r²SCAN run on HfPtSe2Te2 [P2/m, #10], at 6 GPa finished: electronic density of states near the Fermi level (within about 0.2 eV) = 0.212 states/eV per atom
r²SCAN run on WMoN2 [Imm2, #44], -2% uniaxial strain along [100] finished: cell volume per atom = 10.1 A^3/atom
GGA-PBE run on GaAlP2 [R3m, #160] finished: incompressibility = 80 GPa
GGA-PBE run on copper dioxide [Fd-3m, #227], at 8 GPa finished: cell volume per atom = 10.6 A^3/atom [lab value: CuO2 (Fmmm) at ambient pressure: volume 18.93 Å³/atom (diffraction)]